* trigonal LaO3Sc (space group P3m1): GW (G₀W₀@PBEsol) calculated band gap 5.38 eV [experimental value: LaO3Sc (Pnma): band gap 6.0 eV (onset of optical conductivity)]
* monoclinic GeN2OSi (space group Cc), biaxial ε∥ = +1.5%, (100) plane: PBE unit-cell edge length a 9.153 angstrom, b lattice parameter 5.773 angstrom, lattice parameter c 5.106 angstrom, density 3.563 g/cm3, mean nearest-neighbour distance 1.710 angstrom, shortest O–neighbor distance in the first coordination shell 1.636 angstrom
* Sn2HF (space group P-4m2), at 6 GPa: PBE unit-cell edge length a 3.159 angstrom, lattice parameter c 6.802 angstrom, density 6.296 g/cm3, mean nearest-neighbour distance 2.250 angstrom, mean distance between the tin site and the 2 closest atoms 2.174 angstrom
* rhombohedral NOZr2 (space group R-3m), under 5 GPa: PBEsol average volume per atom 11.6 Å³ per atom
* trigonal MoTe4W (space group P-3m1): rev-vdW-DF2 formation energy from the elements -0.12 eV per atom
* tetragonal Ba2HfO6Pb (space group P4/mmm), under 2.5 GPa: HSE06 calculated band gap 1.71 eV
* In2GaAlAs4 (space group Cm): SevenNet-0 (machine-learned potential) formation energy from the elements -0.31 eV per atom
* AlB2-type B2Hf, +1.6% strain along [0001], no Poisson relaxation: PBEsol calculated band gap 0.00 eV [experimental value: unstrained B2Hf (P6/mmm): band gap 0 eV (a metal, no gap)]
* rock-salt NTi: PBE formation energy from the elements -1.69 eV per atom [experimental value: formation enthalpy -336.07 kJ/mol, or -1.7416 eV/atom (298 K)]
* TaNbP2 (space group Pmm2), Pmm2 order with 38% unlike pairs: RPBE (remark: doubtful: it includes the strain energy of another functional's geometry) ΔE relative to the Pmm2 ordered structure (25% unlike pairs) -0.599 meV atom⁻¹
* trigonal InN6Sc2Y3 (space group P3m1): WC (remark: doubtful: it includes the strain energy of another functional's geometry) formation energy from the elements -1.83 eV per atom
* GeBiSbTe4 (space group R3m): rVV10 unit-cell edge length a 4.401 angstrom, lattice parameter c 40.88 angstrom, density 6.638 g/cm3, mean nearest-neighbour distance 3.067 angstrom, shortest Bi–neighbor distance in the first coordination shell 3.110 angstrom, longest center-to-vertex distance in the Bi coordination polyhedron 3.381 angstrom
* Ba2MnCrO6 (space group P4/mmm): PBEsol (remark: not the ground state) compression modulus 175 GPa
* MoS4W, freestanding sheet, uniaxially strained in-plane by -1.5%, normal to a shortest lattice vector: PET-MAD-S 1.6 (machine-learned potential) elastic strain energy 2.760 meV atom⁻¹, uniaxial stress as force per unit width (positive for tension) -2.016 N/m
* orthorhombic B3N4Sc (space group Pmm2): SevenNet-0 (machine-learned potential) (remark: doubtful: it includes the strain energy of another functional's geometry) formation energy from the elements -0.66 eV per atom
* FeB4 (space group Pnnm), at 10 GPa: PBEsol average volume per atom 6.8 Å³ per atom [experimental value: FeB4 (Pnnm) at ambient pressure: volume 7.28 Å³/atom (diffraction)]
* rhombohedral GeIrRu3Si3 (space group R3), under 4.5 GPa: PBEsol electronic density of states near the Fermi level (within about 0.2 eV) 0.632 states/eV per atom
* MgZn2O3 (space group P63mc), +2.4% uniaxial strain along [1-100]: PBEsol average volume per atom 11.9 Å³ per atom
* L11 NiCu (space group R-3m): LDA (remark: doubtful) electronic density of states near the Fermi level (within about 0.2 eV) 0.799 states/eV per atom
* trigonal Al4S2SeTe (space group P3m1): PBE+D3(BJ) hole effective mass (harmonic mean over directions) 0.300 m₀
* tetragonal Ba2NbO6Ti (space group P4/mmm): LDA electronic density of states near the Fermi level (within about 0.2 eV) 0.189 states/eV per atom
* monoclinic Pt3Se8Zr (space group P2/m), under 6 GPa: PBE+D3(BJ) unit-cell edge length a 6.286 angstrom, b lattice parameter 3.695 angstrom, lattice parameter c 10.08 angstrom, density 9.283 g/cm3, mean nearest-neighbour distance 2.530 angstrom, shortest Pt–neighbor distance in the first coordination shell 2.475 angstrom
* GaAl2PAs2 (space group I-4m2), +1% biaxial strain in the (001) plane: PBE+D3(BJ) calculated minimum direct band gap 1.341 eV
* trigonal Al3InN4 (space group P3m1): PBE static εr 10.0